Within rVV10, Ti2CTe2 (I4/mmm) (remark: without LO-TO splitting) is found to have a highest phonon wavenumber at q = 0 (without LO–TO splitting) of 529 cm^-1.

HfO2 (P42/nmc) (at 8 GPa) was studied in PET-MAD-S 1.6 (machine-learned potential) (remark: without LO-TO splitting), where its highest phonon wavenumber at q = 0 (without LO–TO splitting) equals 706 cm^-1. Measurements on HfO2 (P21/c) at ambient pressure find a highest zone-centre phonon of 773 cm⁻¹ (Raman scattering).

PtCuAl (P3m1) was studied in PET-OMat-S (machine-learned potential) (remark: without LO-TO splitting), where its highest phonon wavenumber at q = 0 (without LO–TO splitting) equals 333 cm^-1.

A 2D form of PtSe2 (strained -1.5% along both in-plane axes) was studied in GFN1-xTB (tight binding) (remark: without LO-TO splitting), where its highest phonon wavenumber at q = 0 (without LO–TO splitting) equals 222 cm^-1.

Within SevenNet-l3i5 (machine-learned potential), CuZn2O3 (Imm2) (remark: without LO-TO splitting) is found to have a highest phonon wavenumber at q = 0 (without LO–TO splitting) of 472 cm^-1.

Within MACE-MPA-0+D3(BJ) (machine-learned potential), Ca2K3SbO6 (Fddd, no. 70) (remark: without LO-TO splitting) is found to have a highest phonon wavenumber at q = 0 (without LO–TO splitting) of 581 cm^-1.

Within DFT-PBEsol, Sb3AlPAs3 (Pm) (remark: without LO-TO splitting) is found to have a highest phonon wavenumber at q = 0 (without LO–TO splitting) of 281 cm^-1.

Within DFT-PBEsol, Si5Ge3 (P-43m, no. 215) (remark: without LO-TO splitting) is found to have a highest phonon wavenumber at q = 0 (without LO–TO splitting) of 466 cm^-1.

Within SevenNet-0 (machine-learned potential), ZrSi4Ge5 (I-4m2, no. 119) (remark: without LO-TO splitting) is found to have a highest phonon wavenumber at q = 0 (without LO–TO splitting) of 346 cm^-1.

Within DFT-r2SCAN, GaSc5Y2N8 (P4/mmm, no. 123) (remark: without LO-TO splitting) is found to have a highest phonon wavenumber at q = 0 (without LO–TO splitting) of 655 cm^-1.

Within DFT-PBEsol, cubic BiLi3 (Fm-3m, no. 225) (remark: without LO-TO splitting) is found to have a highest phonon wavenumber at q = 0 (without LO–TO splitting) of 321 cm^-1.

Ga4PAs2Sb (R3m, no. 160) was studied in PET-OMAD-S (machine-learned potential) (remark: without LO-TO splitting), where its highest phonon wavenumber at q = 0 (without LO–TO splitting) equals 348 cm^-1.

TaSi7C8 (P3m1, no. 156) was studied in PET-OMat-S (machine-learned potential) (remark: without LO-TO splitting), where its highest phonon wavenumber at q = 0 (without LO–TO splitting) equals 885 cm^-1.

Within DFT-PBE, Cu3TeS3Cl (R3m) (-2.4% biaxial strain in the (10-10) plane, other dimensions held) (remark: without LO-TO splitting) is found to have a highest phonon wavenumber at q = 0 (without LO–TO splitting) of 348 cm^-1. Experimentally, unstrained Cu3TeS3Cl (R3m) has a highest zone-centre phonon of 359 cm⁻¹ (powder, Raman).

ScRuLa2O6 (I4/m, no. 87) was studied in MACE-MPA-0 (machine-learned potential) (remark: without LO-TO splitting), where its highest phonon wavenumber at q = 0 (without LO–TO splitting) equals 652 cm^-1.

Ga2AlN3 (P3m1) was studied in DFT-PBEsol (remark: without LO-TO splitting), where its highest phonon wavenumber at q = 0 (without LO–TO splitting) equals 746 cm^-1.